Computed values

[r2SCAN meta-GGA] Pt6Ni5Al (space group C2/m): a-axis length = 13.03 Å, lattice parameter b = 5.470 Å, unit-cell parameter c = 4.489 Å, conventional-cell β = 94.53 deg
[HSE06 hybrid DFT] CuMoO4-III (remark: not the ground state): a-axis length = 4.853 Å, lattice parameter b = 4.860 Å, unit-cell parameter c = 5.978 Å, D_calc = 5.392 g/cc, mean nearest-neighbour distance = 1.822 Å, closest atom–atom distance = 1.732 Å; vs experiment: a = 4.737, b = 4.872, c = 5.864 Å (crystal structure determination, on the paper's own axes)
[HSE06 hybrid DFT] A15 Mo3Al, In-on-Al substitution (InAl), dopant: In, 25%: electronic DOS in a window of about ±0.4 eV centered on the Fermi energy = 0.373 states/eV per atom
[SCAN+rVV10] NiAs-type PtSn (space group P63/mmc, no. 194), Lu-on-Pt substitution (LuPt), site fraction 1/16 (remark: doubtful: it includes the strain energy of another functional's geometry): energy of substitution = 1.27 eV
[r2SCAN meta-GGA] chalcopyrite CdSiP2, (110) facet, thickness t = 6.0 Å: calculated band gap = 0.85 eV; vs experiment: bulk CdSiP2 (chalcopyrite, I-42d): band gap = 2.34 eV (single crystal, 300 K, optical absorption edge)
[DFT (PBEsol)] RbNaCdO2, (001) slab, thickness t ≈ 7 Å (ordered-cell indices), Cs substitution at the outermost Rb sites: mean nearest-neighbour distance = 2.258 Å, distance between the outermost atomic planes = 6.313 Å, distance from a substituted site to the nearest host atom in the film = 2.842 Å
[r2SCAN meta-GGA] Nb3CrFe8 (space group Cm, no. 8), Au-on-Fe substitution (AuFe) (site 1 of 4), site fraction 1/24 (remark: doubtful): electronic DOS in a window of about ±0.4 eV centered on the Fermi energy = 0.912 states/eV per atom, spin polarization near the Fermi level = 7.63 %, net μ_spin per cell = 15.9 Bohr magnetons, highest spin magnetic moment among all atomic sites = 3.280 Bohr magnetons
[r²SCAN+rVV10] Sc3Co2Zn3 (space group P-62m, no. 189): electronic DOS in a window of about ±0.4 eV centered on the Fermi energy = 0.776 states/eV per atom